Simulation summary

* LiMnPO4 in Pnma: HSEsol ε(0) 9.2
* B4C in Cm: r2SCAN+D4 ε(0) 7.8 [measured: B4C (rhombohedral, R-3m): static permittivity 10]
* trirutile NiTa2O6: HSE06+D3 (remark: D3 may have made this false) ε(0) 27.2 [measured: static permittivity 25 (ceramic, at microwave frequency)]
* Bi4Ge3O12 in I-43d: r2SCAN+rVV10 ε(0) 15.7 [measured: static permittivity 16 (eulytine, single crystal)]
* rock salt NaBr in Fm-3m: DFT-PBE ε(0) 7.2 [measured: static permittivity 6.29 (NaCl structure, 300 K, 500 Hz to 20 MHz)]
* NaCl-type SrSe: BLYP ε(0) 12.6 [measured: static permittivity 8.5]
* Na2WO4 in Fd-3m: DFT-PBE ε(0) 6.4 [measured: static permittivity 5.6 (powder, microwave dielectric measurement at 13.1 GHz)]
* rock salt CsF in Fm-3m: DFT (LDA) ε(0) 8.6 [measured: static permittivity 8.08 (NaCl structure, 300 K, 500 Hz to 20 MHz)]
* BaY2CuO5 in Pnma: r2SCAN+D3, with HSE06's ε∞ ε(0) 17.0 [measured: static permittivity 9.4 (ceramic, microwave frequency)]
* perovskite KCoF3 in Pm-3m: r2SCAN+D4, with PBEsol+U's ε∞ ε(0) 7.2 [measured: static permittivity 7.04 (capacitance at 100 kHz)]
* gamma-CuBr in F-43m: revPBE+D3 ε(0) 7.7 [measured: static permittivity 8 (zincblende, at 3 MHz)]
* rock-salt RbF in Fm-3m: r2SCAN+D4 ε(0) 6.0 [measured: static permittivity 6.5 (NaCl structure, 300 K)]
* Ca4GdO(BO3)3 in Cm: r2SCAN+rVV10, with HSE06's ε∞ ε(0) 10.0 [measured: static permittivity 10.5 (along a, free permittivity ε11)]
* YInO3 in P63cm: r2SCANh ε(0) 12.3 [measured: static permittivity 10 (hexagonal, 298 K, impedance analysis)]
* CdCl2-type NiI2 in R-3m: revPBE+D3 (remark: D3 may have made this false) ε(0) 14.6 [measured: static permittivity 8 (in the basal plane, infrared reflectivity)]
* BiSbTeSe2 in R3m: r2SCAN+D4 ε(0) 76.9 [measured: BiSbTeSe2 (alloy, R-3m): static permittivity 200 (in the basal plane, Drude-Lorentz fit of far-infrared reflectivity)]
* lawrencite (FeCl2) in R-3m: PBEsol+U (remark: on the crystal relaxed again in that) ε(0) 5.9
* kyawthuite (BiSbO4): DFT-PBEsol ε(0) 22.3 [measured: static permittivity 19.3 (powder, microwave dielectric measurement)]
* spinel CdCr2Se4 in Fd-3m: r2SCAN+D3, with HSE06's ε∞ (remark: D3 may have made this false) ε(0) 11.2 [measured: static permittivity 14.2 (spinel, 295 K)]
* BaFeF4 in Cmc21: r2SCAN+D4, with HSE06's ε∞ ε(0) 10.3
* dolomite (CaMg(CO3)2): DFT-r2SCAN ε(0) 7.5 [measured: static permittivity 8 (dolomite)]
* cubic BaF2: DFT-PBE ε(0) 9.1 [measured: static permittivity 7.34]
* MgO: B3LYP ε(0) 10.7 [measured: static permittivity 9.65 (periclase, at 1 MHz)]
* zinc blende CuCl in F-43m: r2SCAN+D3 ε(0) 6.6 [measured: static permittivity 7.9 (300 K)]
* CaSi2B2O8 in Pnma: DFT (LDA) ε(0) 7.2 [measured: static permittivity 6.74 (by parallel-plate capacitance, on a single crystal)]
* tetragonal KN3: RPBE ε(0) 8.1 [measured: static permittivity 6.9]
* chalcopyrite ZnGeP2: r2SCAN+D4 ε(0) 12.1 [measured: static permittivity 11.48 (chalcopyrite)]
* B1 LiCl: r2SCANh ε(0) 12.3 [measured: static permittivity 11.05 (298 K, at 2 MHz)]
* ZnTa2O6 in P42/mnm: DFT-r2SCAN ε(0) 39.3 [measured: ZnTa2O6 (Pbcn): static permittivity 38 (ceramic, 298 K)]
* berndtite (SnS2) in P-3m1: BLYP (remark: it relaxed far from the starting structure) ε(0) 8.9 [measured: static permittivity 6.2 (along c, infrared reflectivity)]
* Li2SO4·H2O in P21: BLYP ε(0) 5.1 [measured: static permittivity 6.5 (298 K, component 33)]
* Bi2O2Se in I4/mmm: DFT-r2SCAN ε(0) 680.0 [measured: static permittivity 150 (along c)]